Calculated properties

Task: estimate the PBE result for RbLu4In5 (P4/mmm).
Answer: volume 28.2 Å³ per atom

Task: estimate the r2SCAN result for CaLi2O2 (P-3m1).
Answer: Fröhlich coupling α of the electrons 2.87, binding of the electrons' large polaron 231.1 meV, Fröhlich coupling α of the holes 3.92, binding of the holes' large polaron 320.5 meV, electronic permittivity behind the polarons 3.13 and static permittivity behind the polarons 9.9

Task: estimate the r2SCAN result for B2BaRu2 (Fddd).
Answer: calculated band gap 0.00 eV

Q: What does r2SCAN give for CdCu3GaS4 (Fmm2)?
A: The density is 4.96 g/cm³ and the cohesive energy is 3.52 eV/atom.

Task: estimate the r2SCAN result for SiO2: α-quartz with 1 O and 3 H added, and 1 Si removed, structure 41a4f3.
Answer: energy from the start -11.59 eV

Q: What does VASP (PBEsol) give for MoS2 with Nb impurities at 10^19.5 cm⁻³, grown at 700 °C under conditions corresponding to 0 on a scale from anion-poor (0) to anion-rich (1) (remark: an upper limit)?
A: The log10 of the compensating charge per cm³ is 12.

Task: estimate the r2SCAN+rVV10 result for GePt3 (R-3c) (NM calculation).
Answer: formation energy -0.30 eV per atom

Q: What does HSE06 give for chalcopyrite zinc germanium arsenide (I-42d)?
A: The calculated least direct gap is 1.12 eV.
Experimentally, it has a band gap of 1.15 eV.

Task: estimate the r2SCAN result for F22Pb8Zn3 (P1).
Answer: calculated least direct gap 4.66 eV

Q: What does our DFT code (r2SCAN) give for MoSe2 with Nb impurities at 10^20.6 cm⁻³, grown at 1100 °C under conditions corresponding to 0.8 on a scale from anion-poor (0) to anion-rich (1) (remark: an upper limit)?
A: The log10 of the compensating charge per cm³ is 12.

Q: What does r2SCAN give for copper aluminum disulfide (CuAlS2) (Pmc21)?
A: The volume is 18.4 Å³ per atom.
Measurements on CuAlS2 (I-42d) find a volume of 18.57 Å³/atom (diffraction).

Task: estimate the HSE06 result for BaPoO3 (P21/m).
Answer: calculated band gap 2.36 eV

Task: estimate the r2SCAN result for the (0 0 1) surface plane of AgPPt5 (P4/mmm) (differently terminated).
Answer: surface energy 1.50 J/m²

Task: estimate the the study of doping limits (r2SCAN, against HSE06's band edges) result for Cl2ILiO2 (Cmcm).
Answer: n-type doping limit below the conduction-band bottom 1.40 eV and p-type doping limit above the valence-band top 1.38 eV

Task: estimate the PBE result for the (1 0 5) surface plane of CuPt2 (I4/mmm).
Answer: work function 5.41 eV

Q: What does our DFT code (PBEsol) give for Si: the Si(001) surface with 1 As, 2 Cl and 2 H added, structure fd1fd5?
A: The energy from the start is -0.20 eV.

Q: What does r2SCAN+rVV10 give for Th2Ge2Te (I4/mmm)?
A: The volume is 26.6 Å³ per atom.

Q: What does PBE give for AsCo3 (Pm-3m) (NM calculation)?
A: The density is 9.41 g/cm³, the cohesive energy is 4.52 eV/atom and the states at Fermi level is 0.79 per eV per atom.

Task: estimate the LDA result for NdNi2As2 (P4/nmm) (remark: 4f moments left out).
Answer: net magnetic moment 0.00 μB per atom

Task: estimate the PBEsol result for AcCuSi (P63/mmc).
Answer: volume 22.5 Å³ per atom

Q: What does r2SCAN+rVV10 give for TaReO6 (P21)?
A: The net magnetic moment is 0.00 μB per atom.

Task: estimate the HSE (33% exact exchange) with PBEsol spin-orbit shift result for CuI, doped with 10^18 cm⁻³ Na, grown at 250 °C with anion share 0.9.
Answer: acceptor level 0.150 eV

Q: What does the study of adsorption in HSE06+D4 (starting from r2SCAN's structures) give for the (01-12) surface of delafossite CuInO2 (R-3m)?
A: The adsorption energy of CO by HSE06+D4 is -0.38 eV.

Q: What does our DFT code (r2SCAN) give for cadmium-doped GaSe (10^18.05 cm⁻³) codoped with tellurium (10^20.7 cm⁻³) and grown at T = 900 °C with anion share 1?
A: The log10 of the holes per cm³ is 17.51, the log10 of the compensating charge per cm³ is 14.36 and the supersaturation is 0.00176 eV.

Task: estimate the r2SCAN result for AcB2Rh3 (P6/mmm).
Answer: density 10.89 g/cm³, energy above competing phases 54 meV/atom, cohesive energy 6.00 eV/atom and states at Fermi level 0.46 per eV per atom

Task: estimate the VASP (PBEsol with hybrid band edges) result for 4H-SiC with aluminum and nitrogen doping concentrations of 10^20.5 and 10^20 cm^-3, respectively, grown at 1725 °C, an anion share of 0.9 and a hydrogen pressure of 10^−1 bar (remark: hydrogen from H2 or its compound with the anion, whichever gives it the lower chemical potential).
Answer: log10 of the holes per cm³ 17.03, acceptor level 0.354 eV and supersaturation 0.437 eV

Q: What does our DFT code (r2SCAN) give for silicon–germanium with 28% germanium content, grown at 700 °C and doped with gallium to 10^19.45 atoms/cm³?
A: The log10 of the holes per cm³ is 19.45, the acceptor level is 0.0310 eV and the supersaturation is -0.280 eV.

Q: What does our DFT code (PBEsol) give for Cu: the Cu(111) surface with 1 F and 2 S added, structure a57ff9?
A: The energy from the start is 0.03 eV.

Task: estimate the r2SCAN+rVV10 result for GaMgS4Tl (I-4).
Answer: volume 24.2 Å³ per atom

Task: estimate the r2SCAN result for P4Ru6Th (P-6m2).
Answer: volume 14.2 Å³ per atom

Task: estimate the r2SCAN+rVV10 result for F8HfPb (P4/mmm).
Answer: volume 13.4 Å³ per atom

Q: What does VASP (PBEsol) give for sodium-doped Cu2O with a dopant concentration of 10^16.1 cm⁻³, annealed at 650 °C after growth at 1100 °C, an anion share of 1 and a hydrogen partial pressure of 10^−2 bar (remark: hydrogen from H2 or its compound with the anion, whichever gives it the lower chemical potential)?
A: The acceptor level is 0.145 eV.